Calculated properties

Crystal & Space group & Case & Method & Result & measured \\
\hline
Pb2 Se1 Te1 & R-3m & - & HSE06+D3 & computed minimum direct band gap 0.80 eV; ρ_calc 8.54 g/cm^3; energy relative to competing phases 7 meV per atom & PbSe0.5Te0.5 (alloy, Fm-3m): band gap 0.3 eV (300 K, optical gap) \\
rutile-type ZrO2 & P42/mnm & - & rev-vdW-DF2 & computed minimum direct band gap 3.58 eV & ZrO2 (monoclinic, P21/c): smallest direct gap 5.3 eV (electron energy loss spectroscopy) \\
Be1 O3 Pb2 & R32 & - & DD-r²SCANH with spin-orbit coupling & offset of the lowest direct gap above the band gap computed with DD-r²SCANH 0.54 eV & - \\
Ba1 N4 Sr1 Th2 & P63/mmc & - & r²SCAN+rVV10 & low-frequency dielectric constant 54.4 & - \\
LiCaAuSn & F-43m & - & r²SCAN & E_form -0.67 eV atom⁻¹ & - \\
Li4 Na5 S12 Ta3 & I-42m & - & HSE & computed band gap Eg 3.59 eV & - \\
Tl2Ni3S4 & Fmmm & - & HSE & computed band gap Eg 1.35 eV & - \\
I1 La2 O8 Tl1 & C2/m & - & HSE & computed band gap Eg 3.12 eV & - \\
Bi2 Ge1 Te4 & R3m & - & rev-vdW-DF2 & net spin moment 0.00 μ_B/atom & - \\
Ca(SCN)2 & C2/m & - & HSE06, on the structure from r²SCAN & optical dielectric constant ε∞ calculated with HSE06 3.30 & - \\
Cl2 Lu2 Sb1 & P-3m1 & - & r²SCAN+rVV10 & computed band gap Eg 0.00 eV & - \\
Ba1 Rh2 Si2 & I4/mmm & - & r²SCAN & ρ_calc 6.43 g/cm^3; energy relative to competing phases 20 meV per atom; E_coh 5.39 eV atom⁻¹; N(EF) 0.23 per eV per atom & - \\
Br1 F3 Sn1 Sr1 & P4/nmm & - & r²SCAN+rVV10 & net spin moment 0.00 μ_B/atom & - \\
Ag2 Ge1 S4 Sr1 & I222 & - & HSE & computed minimum direct band gap 1.66 eV & - \\
Br13 Cs2 P3 Zn10 & Cm & temperature: 300 & Boltzmann equation in r²SCAN+rVV10 & average κL at 300 K (BTE, r2SCAN) 0.30 W/(m K); r2SCAN BTE phonon thermal conductivity κph in the direction of poorest heat conduction at 300 K 0.27 W/(m K); max-to-min anisotropy ratio of the phonon thermal conductivity at 300 K from r²SCAN BTE calculations 1.21; mode-averaged phonon linewidth normalized by frequency at 300 K in r2SCAN with van der Waals corrections 6.6 %; coherence fraction κC/(κP + κC) at 300 K in vdW-corrected r2SCAN 57 % & - \\
Ca1 Cd1 Li1 & Imm2 & - & GGA-PBEsol & net spin moment 0.00 μ_B/atom & - \\